First-principles data

Mn3Si (space group Fm-3m) by r2SCAN -> E_form -0.20 eV atom⁻¹; vs measured: formation enthalpy -110.5 kJ/mol (cubic, 298 K)
2H-molybdenum diselenide by HSE06+D3 -> volume per atom 18.8 Å^3/atom
zinc-blende BP (space group F-43m) by HSE06 -> frequency of the highest optical mode at Γ with LO–TO splitting 847 cm⁻¹, νLO(Γ) 847 cm⁻¹; vs measured: zone-centre LO phonon 827 cm⁻¹ (zincblende, Raman)
calcium tungsten oxide (space group I4₁/a) by optB88-vdW -> modulus of elasticity in shear (isotropic) 36.9 GPa, isotropic modulus of elasticity E 96.3 GPa, orientation-averaged Poisson's ratio 0.307, C11 149 GPa, C12 65.4 GPa, C13 48.3 GPa; vs measured: shear modulus 37.23 GPa (tetragonal, 293 K, Hill average of single-crystal elastic constants), Young's modulus 96 GPa, Poisson's ratio 0.31 (tetragonal, 293 K, Hill average of measured adiabatic single-crystal elastic constants), C11 143 GPa (single crystal, 293 K), C12 63.5 GPa (300 K, ultrasound velocities), C13 50.4 GPa (single crystal, 293 K)
dimolybdenum nitride (space group I4₁/amd) by AM05 -> net spin moment 0.00 Bohr magnetons per atom
sodium tetrahydroborate (space group P4₂/nmc) by revTPSS -> volume per atom 9.1 Å^3/atom
In₅RhCe (space group P4/mmm) by r2SCAN+D4 (remark: in its own antiferromagnetic order) -> net spin moment 0.00 Bohr magnetons per atom
C15 Co₂Hf by BEEF-vdW, with its ensemble's spread -> E_form -0.33 eV atom⁻¹; vs measured: formation enthalpy -118 kJ/mol (by direct synthesis calorimetry)
rubidium titanyl arsenate (space group Pna2₁), geometry optimized at the r²SCAN-D4 level by r2SCAN -> high-frequency dielectric constant ε∞ 3.59
CdI2-type zirconium diselenide, based on the r²SCAN-rVV10 crystal structure by HSE06 -> theoretical minimum vertical gap between the valence and conduction bands 1.80 eV; vs measured: smallest direct gap 1.61 eV
FeI2 (space group P-3m1) by r2SCAN+U+rVV10 -> μ_spin(Fe) 3.63 Bohr magnetons; vs measured: ordered moment 3.7 μB (for Fe)
CuAl2-type dimanganese boride by revPBE+D3 -> E_form -0.50 eV atom⁻¹; vs measured: formation enthalpy -91.6 kJ/mol (tetragonal, 298 K)
tetragonal scheelite bismuth orthovanadate by revTPSS -> E_form -1.95 eV atom⁻¹
V₄GaS₈ (space group F4̄3m) by revPBE -> C33 114 GPa, C44 49.7 GPa, C66 49.7 GPa
zinc blende cadmium telluride (space group F4̄3m) by revPBE+D3 (remark: without LO-TO splitting) -> highest Γ-point phonon frequency 145 cm⁻¹; vs measured: highest zone-centre phonon 141 cm⁻¹ (Raman scattering)
lacunar spinel Nb₄GaS₈ by r2SCAN+D4 -> volume per atom 19.2 Å^3/atom; vs measured: volume 19.15 Å³/atom (50 K, diffraction)
Sr2PbO4-type cadmium orthostannate by revPBE -> volume per atom 13.5 Å^3/atom; vs measured: volume 12.51 Å³/atom (diffraction)
3C-silicon carbide (space group F4̄3m) by LAK -> ωTO(Γ) 801 cm⁻¹; vs measured: zone-centre TO phonon 796 cm⁻¹ (cubic)
Tl-2212 (Tl2212) by PBE+D3 -> theoretical band-gap energy 0.00 eV
orthorhombic Fe₂CuS₃ by PBE+D3 (remark: D3 may have made this false) -> a-axis lattice constant 6.159 angstrom, b-axis length 10.725 angstrom, c 6.205 angstrom; vs measured: a = 6.23, b = 11.12, c = 6.46 Å (diffraction, on the paper's own axes)
matlockite-type bismuthyl iodide by HSEsol (remark: without LO-TO splitting) -> highest Γ-point phonon frequency 469 cm⁻¹
ytterbium monotelluride (space group Fm3̄m) by HSE06+D3 -> ωTO(Γ) 120 cm⁻¹; vs measured: zone-centre TO phonon 98 cm⁻¹ (IR)
MnPb₂O₄ (space group P4̄2₁c), at the r2SCAN+U geometry by B3LYP -> theoretical band-gap energy 2.98 eV
rock-salt BaS (space group Fm-3m) by r2SCAN -> a-axis lattice constant 6.427 angstrom; vs measured: a = 6.386 Å (rock salt)